Calculated properties

Ti4Mo (I4/m) / HSE03 / theoretical bandgap: 0.00 eV
Zr3Se2 (#139) / BEEF-vdW (remark: without LO-TO splitting) / highest-frequency Γ mode without LO–TO splitting: 234 cm-1
RuPd2NiGe2 (#115), [001] axis strained uniaxially by +1.5% / r²SCAN (remark: without LO-TO splitting) / highest-frequency Γ mode without LO–TO splitting: 276 cm-1
Ba2CaCl6 (#189) / PBEsol / Debye temperature from elastic constants: 247.6 K
MgZn3S2SeTe (Pm) / PBEsol (remark: doubtful) / orientationally averaged electronic relative permittivity ε_r,∞: 6.600 / directionally averaged long-wavelength refractive index: 2.569
TiAgSn (#216) / OFR2 (remark: not the ground state) / magnetization M: 0.27 Bohr magnetons per atom
Cs2PdH6 (#225) / WC / hole effective mass m_h* harmonically averaged over directions: 1.901 m_e
As2Se2IBr (Pm) / r²SCAN+D4 (remark: doubtful: it includes the strain energy of another functional's geometry) / formation energy referenced to the P21/m phases of AsSeBr and AsSeI: 1.081 meV per atom
MoV4 (#87), keeping the MoFe4 lattice / PBEsol (remark: without LO-TO splitting) / highest-frequency Γ mode without LO–TO splitting: 338 cm-1
LiRh6Si4 (#187) / PBEsol / atomic volume: 13.8 A^3/atom
AgAlSe2 (#115), biaxial ε_∥ = +1.5%, (001) plane / PBEsol+D3(BJ) / energy relative to the unstrained structure: 1.794 meV per atom / average in-plane stress (tensile positive): 0.826 GPa
MnGa2Se4 (#82), biaxial ε_∥ = -3.6%, (001) plane / r²SCAN / largest local spin magnetic moment μ_spin: 4.392 μB / energy relative to the unstrained structure: 10.39 meV per atom / average in-plane stress (tensile positive): -1.947 GPa [measured: unstrained MnGa2Se4 (I-4): ordered moment 4.8 μB (for Mn, neutron powder diffraction at 4.2 and 3 K)]
ordered Mg0.25Cd0.25Zn0.5S (#82) / PBEsol / orientationally averaged electronic relative permittivity ε_r,∞: 5.587 / directionally averaged long-wavelength refractive index: 2.364 / extraordinary minus ordinary refractive index: -0.009
LuRhH6 (#166) / r²SCAN / lowest zone-center optical phonon frequency (negative if imaginary): 70.95 cm-1
RhNiAg4 (Pmmm), on the lattice of RhPdAg4 / r²SCAN / density of states within about 0.2 eV of the Fermi energy: 0.690 states/eV per atom / largest local spin magnetic moment μ_spin: 0.759 μB
Ti2TaMo3 (#65), [100] axis strained uniaxially by -1% / PET-OMAD-S (machine-learned potential) / lowest zone-center optical phonon frequency (negative if imaginary): 112.5 cm-1
ordered Mo0.5W0.5Se2 (#187) / DD-r²SCANH / theoretical bandgap: 1.34 eV [measured: Mo0.5W0.5Se2 (monolayer, P63/mmc): optical gap 1.57 eV (monolayer, 300 K, photoluminescence)]
V4CrMo3 (#69) / r²SCAN / density of states within about 0.2 eV of the Fermi energy: 0.918 states/eV per atom
Ti3C2 (R-3m) / TM / theoretical bandgap: 0.00 eV
Sn2Si3C3 (#6), biaxial ε_∥ = -0.5%, (100) plane / r²SCAN / lowest zone-center optical phonon frequency (negative if imaginary): 85.10 cm-1
RhPt2Zn (#123) / LDA / ΔH_f: -0.26 eV atom⁻¹
AlVGe (#129) / PBEsol / atomic volume: 15.2 A^3/atom
NaIrS2 (#166) / vdW-DF3-opt1 / atomic volume: 17.6 A^3/atom
WO2 (#225), pressurized to 5 GPa / PET-MAD-S 1.6 (machine-learned potential) / atomic volume: 9.5 A^3/atom [measured: WO2 (P21/c) at ambient pressure: volume 11.09 Å³/atom (diffraction)]